Within SG4, Cd2 Se3 Te1 Zn2 in #6 is found to have a volume of 26.6 Å³/atom.

Within GFN1-xTB (tight binding), S8 Ti3 Zr1 in #166 is found to have a lowest optical phonon at the zone centre (negative if imaginary) of -82.44 cm⁻¹.

Within SevenNet-0 (machine-learned potential), Co1 Ir3 S4 Sb4 in #146 is found to have a formation energy of -0.44 eV/atom.

Within DFT-r2SCAN, Ga3 In1 N1 Sb3 in #156 is found to have a density of 5.645 g/cm³, a mean distance to the nearest neighbour of 2.434 Å, a lattice constant a of 4.158 Å, a lattice constant c of 13.82 Å and a mean distance from the N site to its 4 nearest neighbours of 2.308 Å.

Within DFT-r2SCAN, SrYCuS3 in Cmcm is found to have a lattice constant a of 3.935 Å, a lattice constant b of 13.00 Å, a lattice constant c of 10.22 Å, a density of 4.272 g/cm³ and a mean distance to the nearest neighbour of 2.511 Å.

dolomite-type SrMgC2O6 was studied in OFR2, where its formation energy equals -2.18 eV/atom.

Cu2 Ir1 Zn3 Zr3 in #189 was studied in DFT-PBEsol, where its formation energy equals -0.35 eV/atom.

Within HSEsol+SOC, Al2 Cu1 Pt1 Ti2 in #187 is found to have a density of states within about 0.2 eV of the Fermi level of 0.560 states/eV per atom.

Within DFT-r2SCAN, Cd1 Mg1 S4 Zn2 in #8 is found to have a mean electronic relative permittivity of 4.986 and a long-wavelength refractive index (mean over directions) of 2.233.

InBiO2 in C2/m was studied in DFT-r2SCAN, where its volume equals 16.8 Å³/atom.

Within HSE06+D3, Br1 Cl2 In1 in #1 is found to have a calculated band gap of 4.40 eV.

In3Ga2Al2As7 in R3m (on the lattice of In3Ga2Al2P7) was studied in PBE0, where its calculated band gap equals 1.97 eV.

Li1 P1 Pd1 in #216 was studied in SCAN, where its density of states within about 0.2 eV of the Fermi level equals 0.502 states/eV per atom and its mean Fermi velocity equals 7.487 10⁵ m/s.

When O4 Se1 Sr1 (P21/c) is measured, the formation enthalpy is -1143 kJ/mol (298 K). O4 Se1 Sr1 in #141 was studied in mBEEF, where its formation energy equals -1.94 eV/atom.

Experiment gives Si (Cmcm) a band gap of 1.29 eV (powder, optical absorption edge). Within DFT-PBEsol, open-framework Si (Si24) in Cmcm is found to have a calculated band gap of 0.39 eV.

Experiment gives Al1 As1 (F-43m) a smallest direct gap of 3.0 eV (approximate). Within DD-RSH-CAM, Al1 As1 is found to have a calculated smallest direct gap of 2.858 eV.

Be4 O1 Se3 in #215 (uniaxial [110] strain of +2%) was studied in N12, where its volume equals 13.7 Å³/atom.

RhNiP in P4/nmm was studied in DFT-PBEsol, where its volume equals 11.7 Å³/atom.

Within SCAN, As2 Ga1 In1 O8 in #2 (remark: doubtful: it includes the strain energy of another functional's geometry) is found to have a formation energy of -1.60 eV/atom.

As1 Ga5 P4 in #160 was studied in DFT-r2SCAN (remark: doubtful), where its lattice thermal conductivity along the c axis at 300 K equals 34.56 W/(m K).

Within PET-OMAD-S (machine-learned potential), Ag2 Si1 in #129 is found to have a lowest optical phonon at the zone centre (negative if imaginary) of 47.77 cm⁻¹.

Pt2AgIn in P4/mmm was studied in DFT-PBEsol, where its formation energy equals -0.32 eV/atom.

Within DFT (LDA), Ge1 Mg1 P2 in #122 is found to have a volume of 21.5 Å³/atom.

SnSiGe2 in Pm (+2% uniaxial strain along [010], other dimensions held) was studied in DFT-r2SCAN, where its density of states within about 0.2 eV of the Fermi level equals 0.025 states/eV per atom, its energy relative to the unstrained cell equals 3.922 meV/atom and its uniaxial stress, positive in tension equals 2.439 GPa.

Al1 I6 K2 Tl1 in #146 was studied in DFT (LDA), where its volume equals 38.5 Å³/atom.

Ir1 Li1 Te2 in #166 was studied in MACE-MPA-0 (machine-learned potential), where its bulk modulus equals 44 GPa.

Cd1 O5 Pb1 Zr1 in #2 was studied in DFT-r2SCAN, where its volume equals 13.9 Å³/atom.

When Ag2 S4 Si1 Zn1 (monoclinic, Pc) is measured, the band gap is 3.28 eV (direct). Within DFT-HSE06, Ag2 S4 Si1 Zn1 in #82 is found to have a calculated smallest direct gap of 2.957 eV.

Within DFT-PBEsol, Cd4 Mg1 S3 Te2 in #8 is found to have a volume of 27.8 Å³/atom.

Within DFT-r2SCAN, In1 Li1 Se1 Te1 in #160 is found to have a formation energy of -0.88 eV/atom.

Within DFT-PBEsol, Al3 In1 Ta2 in #69 (remark: without LO-TO splitting) is found to have a highest zone-center phonon frequency of 350 cm-1.

Hf2 Mg1 Pt2 in #71 was studied in PET-OMat-S (machine-learned potential), where its volume equals 18.9 Å³/atom.